Calculations on ordered Hf0.5Zr0.5O2 (R-3m) (6 GPa) with PBEsol yield an atomic volume of 10.5 Å³ per atom.

With r2SCAN, we obtain for GeCSi2O8 (C2) an atomic volume of 11.7 Å³ per atom.

Calculations on ordered Mg0.5Hg0.5Cl2 (P-4m2) (4 GPa) with PET-OMat-S+D3(BJ) (machine-learned potential) yield an atomic volume of 22.1 Å³ per atom.

When WN (P-6m2) is measured, the volume is 10.23 Å³/atom (diffraction). Calculations on WN (tungsten mononitride) (P63mc) with SCAN yield an atomic volume of 11.5 Å³ per atom.

Calculations on rock-salt SrTe (Fm-3m) (+1% uniaxial strain along [111]) with CHGNet 0.3.0 (machine-learned potential) yield an atomic volume of 37.8 Å³ per atom.

With PBEsol, we obtain for BVSi2 (R3m) (4 GPa) an atomic volume of 11.9 Å³ per atom.

Calculations on BiCd2NTe6 (P31m) with PBE yield an atomic volume of 28.6 Å³ per atom.

Calculations on CrW2O9 (Cmmm) with PBE yield an atomic volume of 14.6 Å³ per atom.

When Se (P3221) is measured, the volume is 26.10 Å³/atom (diffraction). With PBE+D3(BJ), we obtain for trigonal selenium (P3221) an atomic volume of 24.4 Å³ per atom.

With PBE, we obtain for CdPbSeTe (Pmm2) an atomic volume of 38.5 Å³ per atom.

With PBE+D3(BJ), we obtain for WVS2Se2 (P3m1) an atomic volume of 18.2 Å³ per atom.

Calculations on GeSi2 (P3m1) with rev-vdW-DF2 yield an atomic volume of 21.4 Å³ per atom.

Calculations on AlGaSc2Se6 (R3) with PBE yield an atomic volume of 23.8 Å³ per atom.

With PBE, we obtain for TiGeO4 (Cmmm) an atomic volume of 10.4 Å³ per atom.

Calculations on Sn8AuSb (C222) (ε_biax = +1.5% in the (001) plane) with PBE yield an atomic volume of 28.7 Å³ per atom.

Calculations on SnMg3O (Pm-3m) with LDA yield an atomic volume of 16.1 Å³ per atom.